DFT results

1. chalcopyrite CuBSe$_2$ (space group I$\bar{4}$2d), Zr on the Cu site, substituted fraction x = 1/8: DFT (LDA) net spin moment of the cell 1.074 μB, largest spin moment on one atom 0.434 μB
2. In$_2$Ti$_4$Hf$_2$C (space group I4/mmm): PET-OMAD-S (machine-learned potential) (remark: doubtful: it relaxed to a cell whose proportions differ from the given one's by over 8%) formation energy -0.4 eV/atom
3. SnSe$_5$ (space group C2/m), freestanding sheet, 4 ML: HSE06+D3 electron affinity 5.1 eV
4. Ag$_4$TeSe$_3$S$_2$ (space group Cm): PET-OMat-S (machine-learned potential) volume 25 Å³/atom
5. W2B (space group I4/mcm), Ni substituting for W, 1 in 16: MACE-MPA-0 (machine-learned potential) substitution energy 0.5 eV
6. Ta3Au2 (space group I4/mmm): BEEF-vdW density of states within about 0.4 eV of the Fermi level 0.599 states/eV per atom
7. PbPd$_2$Ce$_2$ (space group P4/mbm): PET-OMat-S (machine-learned potential) volume 24 Å³/atom [observed: volume 24.20 Å³/atom (diffraction)]
8. Ruddlesden–Popper TiPrNaO$_4$ (100), 3.7 Å thick layer: DFT-HSE06 (remark: doubtful: it includes the strain energy of another functional's geometry) surface energy 0.3 J/m2
9. ZnCd$_6$MgSe$_8$ (space group I$\bar{4}$m2), neutral missing Cd atom, 32-site supercell: DFT (LDA) (remark: doubtful) net spin moment of the cell 0.282 μB, largest spin moment on one atom 0.039 μB
10. ZnBaP (110) (space group C2/m), 11.7 Å thick layer: DFT-HSE06 calculated smallest direct gap 0.933 eV
11. WTa$_4$C$_5$ (100) (space group C2/m), 13.5 Å thick layer: DFT-HSE06 calculated band gap 0.0 eV
12. HfZr3S8 (space group R-3m): rVV10 (remark: doubtful: it includes the strain energy of another functional's geometry) formation energy -1.7 eV/atom